NaCuTiF6 (P312)
functional: hybrid DFT (HSE06)
formation energy: -2.9 eV/atom

Hf3Ge2 (P4/mbm), W substituting for Hf (6-fold site), 1 in 18
functional: DFT (PBEsol)
substitution energy: 1.6 eV

Zr6PdIn (Pm-3), point defect Zr_In^{×}, supercell size: 32 atoms, reference: pure elements
functional: MACE-MPA-0 (machine-learned potential)
formation energy: 1.3 eV

ScCuOS (P4/nmm)
functional: r²SCAN+D3(BJ)-ATM
volume: 13 Å³/atom

Zr2In9 (P-3), point defect V_Zr^{×}, supercell size: 33 atoms
functional: DFT (r2SCAN)
density of states within about 0.4 eV of the Fermi level: 0.382 states/eV per atom

UCuPO (P4/nmm)
functional: PBEsol+SOC
remark: doubtful
density of states within about 0.2 eV of the Fermi level: 1.270 states/eV per atom
largest spin moment on one atom: 1.400 μB
largest orbital moment on one atom, in size: 1.480 μB
expt.: ordered moment 2.42 μB (for U, 2 K, neutron powder diffraction)

MgLa2 (Cmcm), (001) face, d_slab = 5.7 Å
functional: DFT (PBEsol)
remark: doubtful: the cells may differ in a second way, such as a distortion that only some of them made, so their differences needn't come from the stated change
work function: 3.3 eV

LaRh2Zn5 (Immm), (010) face, d_slab = 3.7 Å
functional: hybrid DFT (HSE06)
computed band gap: 0.0 eV

Sr3Ta4O12 (Im-3), point defect V_Ta^{×}, supercell size: 38 atoms, reference: pure elements
functional: DFT (PBEsol)
formation energy: 6.3 eV

Au3Sb2 (Ibam), (010) surface, 5.7 Å film
functional: DFT (r2SCAN)
work function: 4.6 eV

BaCa3Sn2Sb4 (C2)
functional: hybrid DFT (HSE06)
remark: doubtful: it includes the strain energy of another functional's geometry
formation energy: -0.7 eV/atom

Fe2Pt3Al (Cmmm), (010) face, d_slab = 5.8 Å
functional: hybrid DFT (HSE06)
remark: doubtful: it includes the strain energy of another functional's geometry
surface energy: 1.9 J/m2